formula & space group & case & experiment & theory & remark & result \\
\hline
B$_2$H$_6$ & P2$_1$/c & - & - & r2SCAN+rVV10 & without LO-TO splitting & highest zone-center phonon frequency 2689 cm-1 \\
A15 Nb$_3$Pt & Pm$\bar{3}$n & at a temperature of 300 K & - & r²SCAN & - & cubic forces at classical thermal displacements percent of harmonic 12; four phonon percent of heat carrying phonons scattering 5; tunnelling percent of conductivity 3 \\
CdSnAsP & Cc & - & - & r2SCAN+rVV10 and r2SCAN & - & elastic constant (C11) 106 GPa; elastic constant (C12) 31.3 GPa; elastic constant (C13) 51.0 GPa; elastic constant (C22) 106 GPa; elastic constant (C23) 51.3 GPa; elastic constant (C33) 84.5 GPa \\
NaSrAs & P$\bar{6}$2m & - & volume 27.04 Å³/atom (diffraction) & r2SCAN+rVV10 & - & volume 27 Å³/atom \\
ErPdSb & F$\bar{4}$3m & - & - & r²SCAN & - & highest polar longitudinal frequency 156 cm-1 \\
Zn$_2$NF & I$\bar{4}$2d & - & - & r²SCAN & - & electron Frohlich coupling 1.37; electron polaron binding 54 meV; electron polaron mass 0.28 m_e; hole Frohlich coupling 4.76; hole polaron binding 199 meV; mean longitudinal polar phonon 39 meV \\
AlN & F$\bar{4}$3m & - & - & r²SCAN & - & Frohlich coupling (hole) 1.8; Frohlich coupling (electron) 0.75 \\
Li$_2$CuP$_2$O$_7$ & C2/c & - & - & r²SCAN & - & nearest neighbours (P–O) 1.49 Å; nearest neighbours (Li–O) 1.89 Å; nearest neighbours (Cu–O) 1.93 Å \\
Cu2BeGeS4 & I-42m & at 300 K & - & r²SCAN & - & frequency below which heat is carried in 100 nm grains (50%) 69 cm-1; frequency below which heat is carried in 100 nm grains (90%) 136 cm-1 \\
YAg3P2S8 & C2/c & - & - & r²SCAN & - & strongest infrared line 543 cm-1; strongest infrared line's intensity 845 km/mol; total infrared intensity 3889 km/mol; highest polar longitudinal frequency 585 cm-1 \\
Li$_4$TaNb$_3$O$_{12}$ & R3 & XPS Nb 3d5/2 signal & - & HSE06 & - & binding energy from the valence band top 202.76 eV \\
AgB$_4$O$_6$F & C2 & holes & - & r2SCAN with spin–orbit coupling & The holes are so heavy that they may hop rather than move in bands, which the calculation assumes & highest power factor over relaxation time (300 K) 7.4 ×10¹⁰ W/(m K² s); highest power factor over relaxation time (600 K) 6.0 ×10¹⁰ W/(m K² s); highest power factor over relaxation time (900 K) 4.7 ×10¹⁰ W/(m K² s) \\
Ti$_3$Mn$_2$Pt & P4/mmm & - & - & r²SCAN & - & plasma energy (a) 3.6 eV; plasma energy (c) 2.7 eV \\
Dy$_2$Pd$_2$Cd & P4/mbm & - & - & r²SCAN & - & highest mode slope 4.0 cm-1/GPa; highest mode Gruneisen parameter 2.30; least Gruneisen parameter of modes from 50 cm-1 1.3; bulk modulus 90 GPa \\
Y$_3$TaO$_7$ & P$\bar{1}$ & n-type carriers & - & HSE06 with spin–orbit coupling & - & Seebeck coefficient at 600 K (doping 1e+18 per cm³) -704 μV/K; Seebeck coefficient at 600 K (doping 1e+19 per cm³) -505 μV/K; Seebeck coefficient at 600 K (doping 1e+20 per cm³) -307 μV/K; Seebeck coefficient at 600 K (doping 1e+21 per cm³) -118 μV/K \\
RbAl(NH$_2$)$_4$ & P4/n & holes & - & HSE06 with spin–orbit coupling & The holes are so heavy that they may hop rather than move in bands, which the calculation assumes & Seebeck coefficient at 600 K (doping 1e+18 per cm³) 804 μV/K; Seebeck coefficient at 600 K (doping 1e+19 per cm³) 605 μV/K; Seebeck coefficient at 600 K (doping 1e+20 per cm³) 406 μV/K; Seebeck coefficient at 600 K (doping 1e+21 per cm³) 205 μV/K \\